[optB86b-vdW] CdTiO2Te (P4/mmm): average DOS within approximately ±0.2 eV of the Fermi level = 0.236 states/eV per atom
[DFT-PBE] InAlB2N4 (Pm) (remark: doubtful): static dielectric constant κ = 11.5
[HSE06@PBE] MoSeS (P-3m1), -1.6% biaxial strain in the (0001) plane: theoretical band gap E_g = 1.37 eV; vs observed: MoSeS (P3m1): band gap = 1.96 eV (film, 1 layer, 13 K, scanning tunnelling spectroscopy)
[PET-OMat-S (machine-learned potential)] HfBiCl, 2D sheet, biaxially strained in plane by +3%: strain energy E_s = 14.48 meV per atom, mean normal membrane stress (tension positive) = 1.968 N/m
[DFT (r2SCAN)] CsPbBrCl2 perovskite (P4/mmm), (100) biaxial strain, ε_∥ = -3%, ε_⊥ = 0: mean NN distance = 3.033 angstrom, shortest Cl nearest-neighbour distance = 2.747 angstrom, longest Cl bond length in the first coordination shell = 2.832 angstrom
[DFT (LDA)] HfV2TiSi8 (Cm): average DOS within approximately ±0.4 eV of the Fermi level = 0.473 states/eV per atom
[DFT (r2SCAN)] double perovskite Rb2AgSbBr6: m_e* = 0.28 mₑ
[GFN1-xTB (tight binding)] Pb8Se7Te (C2/m), (100) in-plane biaxial strain of -1%: atomic volume = 26.3 A^3/atom
[DFT-PBE] TiNiSi4 (F222), under 20 GPa pressure: average DOS within approximately ±0.2 eV of the Fermi level = 0.544 states/eV per atom
[DFT-PBEsol] GeSiO4 (P63), on the lattice of SnSiO4: theoretical band gap E_g = 3.32 eV
[SCAN] Ru2CoNi2Si10 (R3m): average DOS within approximately ±0.4 eV of the Fermi level = 0.318 states/eV per atom
[DFT-PBEsol] GeSi5C5Sn (Cm), applied [100]–[010] shear of +1.2%: mean NN distance = 1.961 angstrom, shortest C nearest-neighbour distance = 1.881 angstrom, longest C bond length in the first coordination shell = 2.215 angstrom